Simulation summary

Bi₆Ca₅O₈Br₁₂ (Immm, no. 71) by r²SCAN -> atomic volume 23.9 Å3/atom
TlBr₂ (I4₁/a, no. 88) by r2SCAN+rVV10 -> atomic volume 35.2 Å3/atom [measured: TlBr2 (Pnna): volume = 36.14 Å³/atom (diffraction)]
Zn₃Pd₂Sr₂ (C2/m, no. 12) by r²SCAN -> atomic volume 21.8 Å3/atom
GaMoNbC (P3̄m1, no. 164) by r²SCAN -> atomic volume 13.8 Å3/atom
Y₂Te₅ (Cmcm, no. 63) by r2SCAN+rVV10 -> atomic volume 29.6 Å3/atom
La₂PTe (R3m, no. 160) by r2SCAN+rVV10 -> atomic volume 30.7 Å3/atom
Mg₂YLa₂ (Cmmm, no. 65) by r²SCAN -> atomic volume 30.8 Å3/atom
BaLuGe4N7 (P63mc) by r²SCAN -> atomic volume 13.2 Å3/atom
Ca2In2S5 (P-3m1) by r2SCAN+rVV10 -> atomic volume 24.9 Å3/atom
Ti2Nb2Mo3 (C2/m) by r²SCAN -> atomic volume 16.4 Å3/atom
C₁₆H₁₄CuN₈ (P2₁/c, no. 14) by r2SCAN+rVV10 -> atomic volume 9.0 Å3/atom
PdTiZr (I4mm, no. 107) by r²SCAN -> atomic volume 18.0 Å3/atom
Pd₄Sc₅Y (P4/mmm, no. 123) by r²SCAN -> atomic volume 20.1 Å3/atom
CeSi (Pnma, no. 62) by r²SCAN -> atomic volume 24.4 Å3/atom [measured: volume = 24.42 Å³/atom (diffraction)]
Ir₃Hf₅ (P6₃/mcm, no. 193) by r²SCAN -> atomic volume 18.8 Å3/atom
Li2SrMnCl8 (P-1) by r2SCAN+U+rVV10 -> atomic volume 23.4 Å3/atom